CaLiBi in P4/nmm by HSE03 → theoretical energy band gap 1.2 eV
MoNbGe2 in P-6m2, at 5 GPa by GGA-PBEsol → theoretical energy band gap 0.0 eV
B2 NiMn in Pm-3m, uniaxial strain ∥ [001]: +2% by WC → theoretical energy band gap 0.0 eV; vs expt.: unstrained NiMn (L1_0, P4/mmm): band gap = 0 eV (a metal, no gap)
HfPdSb in P-62m, +1% equibiaxial strain in (0001), other strain components zero by BLYP → theoretical energy band gap 0.0 eV
C40H60N2O6 in P-1, under an applied pressure of 2 GPa by TM → theoretical energy band gap 1.2 eV; vs expt.: C40H60N2O6 (P-1): optical gap = 1.91 eV (film, optical absorption)
GdCdAsO in P4/nmm, with the lattice vectors of GdZnAsO by GGA-PBEsol → theoretical energy band gap 0.8 eV
YScAl6 in P4/mmm by r²SCAN → theoretical energy band gap 0.0 eV
Fe3Pd in Pmmn by HSEsol → theoretical energy band gap 0.0 eV
AuAg2Sn4 in C2/m by HSE → theoretical energy band gap 0.0 eV
Sr4BaS5 in I4/m by DFT-LDA → theoretical energy band gap 2.2 eV
In2B2NAs3 in Amm2, under an applied pressure of 3 GPa by MVS → theoretical energy band gap 0.0 eV
La2NiO4 in I4/mmm, +5.4% shear strain between [100] and [001] by HSE (remark: not the ground state; doubtful) → theoretical energy band gap 1.1 eV; vs expt.: unstrained La2NiO4 (K2NiF4 type, I4/mmm): band gap = 4.0 eV